Computed values

Crystal	Symmetry	Case	Functional	Remark	Result	observed
Ca2MgH6	P-3m1	-	PET-OMat-S (machine-learned potential)	-	G_VRH 37.77 GPa; Hill Young's modulus EH 90.76 GPa; elastic stiffness constant C11 97.23 GPa; elastic stiffness constant C12 18.58 GPa; elastic stiffness constant C13 32.64 GPa; elastic stiffness constant C33 94.58 GPa	-
MnCuCo4Sn2	P4/mmm	1 + 1 superlattice	HSE06	doubtful: it relaxed to a cell whose proportions differ from the given one's by over 8%	formation energy -0.04 eV per atom	-
ScSeF	P4/nmm	-	LDA	-	conduction-band effective mass 0.52 m_e	-
V2CSn MAX phase	-	-	HSE06	-	theoretical band gap 0.00 eV	-
In2AlPBi2	I-4m2	-	HSE03	-	theoretical band gap 0.00 eV	-
SrCaPd2Ga	C2	1 + 1 superlattice	PET-OMat-S (machine-learned potential)	-	B0 51 GPa	-
IrMo3	Pm-3n	-	rMS-RPBEl	-	formation energy -0.10 eV per atom	-
Ni3Ti2	I4/mmm	-	MACE-MPA-0 (machine-learned potential)	-	G_VRH 30.96 GPa; Hill Young's modulus EH 86.25 GPa; elastic stiffness constant C11 156.4 GPa; elastic stiffness constant C12 152.0 GPa; elastic stiffness constant C13 96.82 GPa; elastic stiffness constant C33 204.2 GPa	-
CuAuCs2Te2	C2/m	-	GGA-PBEsol	-	mean atomic volume 41.7 Å³/atom	-
Hf3Si	Pm-3n	-	MACE-MPA-0 (machine-learned potential)	-	formation energy -0.30 eV per atom	-
B2AsP	P-4m2	3 + 3 superlattice	HSE06	-	median energy of optical transitions 6.996 eV	-
PbInCu10	Pmmm	-	GGA-PBEsol	-	DOS within ~0.4 eV of EF 0.282 states/eV per atom	-
cubic CaTiO3	Pm-3m	-	vdW-DF-cx	-	median energy of optical transitions 5.585 eV	-
SnIrS	P21/c	-	GGA-PBEsol	-	formation energy -0.52 eV per atom	-
PbCu2O3	Pmmn	-	r²SCAN	-	DOS within ~0.4 eV of EF 0.324 states/eV per atom	-
Sn2Mo3V3	R-3	2 + 2 superlattice	PET-MAD-S 1.6 (machine-learned potential)	-	G_VRH 91.46 GPa; Hill Young's modulus EH 234.2 GPa; νH 0.281; isotropic aggregate VP 5.791 km/s; polycrystalline shear wave velocity 3.199 km/s; Debye characteristic temperature from elastic data 423.4 K	-
Ni2BC	Amm2	1 + 1 superlattice	PET-OMat-S (machine-learned potential)	-	B0 214 GPa	-
MoRuSi	Pnma	-	r2SCAN+SOC	-	DOS within ~0.4 eV of EF 0.730 states/eV per atom	-
CoSeS	Pmn21	-	r²SCAN	-	unit-cell edge length a 3.565 Å; lattice constant b 4.690 Å; cell parameter along the c axis 5.687 Å; ρ_calc 5.936 g/cm^3; average nearest-neighbour interatomic distance 2.305 Å; average distance d_avg from Se to the 4 nearest atoms 2.384 Å	-
WGe2	I4/mmm	-	r²SCAN	-	unit-cell edge length a 3.324 Å; cell parameter along the c axis 8.181 Å; ρ_calc 12.09 g/cm^3; average nearest-neighbour interatomic distance 2.671 Å; average distance d_avg from W to the 10 nearest atoms 2.712 Å	a = 3.32, c = 8.192 Å (β, MoSi2 type, synthesised at high pressure), density 12.1 g/cm³ (MoSi2 type, X-ray density, Ge-rich limit of homogeneity range, X-ray powder diffraction)
AlSiSb	P3m1	-	r²SCAN	-	conduction-band effective mass 0.14 m_e	-
Ru2ZrSi2	I4/mmm	-	PBEsol+DMFT	-	largest paramagnetic-state d-shell local moment at long times 0.020 μ_B; max. instantaneous d moment 1.418 μ_B; ratio of the quasiparticle effective mass to the band mass 1.070	-
TaTiIr2Rh2Zn2	P-4m2	1 + 1 superlattice	PET-OMat-S (machine-learned potential)	-	formation energy -0.65 eV per atom	-
PtCsFrH2	I4mm	3 + 3 superlattice	PET-MAD-S 1.6+D3(BJ) (machine-learned potential)	-	mean atomic volume 26.4 Å³/atom	-
NbLaO4	Cmc21	-	GGA-PBEsol	-	mean atomic volume 13.4 Å³/atom	NbLaO4 (C2/c): volume 13.85 Å³/atom (diffraction)
ZnTi2N	R-3m	-	PET-OMAD-S (machine-learned potential)	-	formation energy -1.18 eV per atom	-
CdHgO2	P21/c	2 + 2 superlattice	LDA	-	mean atomic volume 13.2 Å³/atom	CdHgO2 (C2/m): volume 15.04 Å³/atom (diffraction)
SnGeTe2	-	sheet	r2SCAN+rVV10	doubtful	conduction band minimum below the vacuum level 4.36 eV	-
Cs2KCu3AsP	R3m	-	LDA	doubtful: it includes the strain energy of another functional's geometry	formation energy -0.21 eV per atom	-
AmOBr	P4/nmm	-	LDA+U	-	magnetic moment per atom 2.00 μB per atom	-
A15 Cr3Ge	-	-	r²SCAN	-	DOS within ~0.4 eV of EF 0.721 states/eV per atom	-
AuAgSr2Ba2O4F2	C2/m	4 + 4 superlattice	HSE06	-	direction-averaged hole mass mh (harmonic mean) 8.212 m_e	-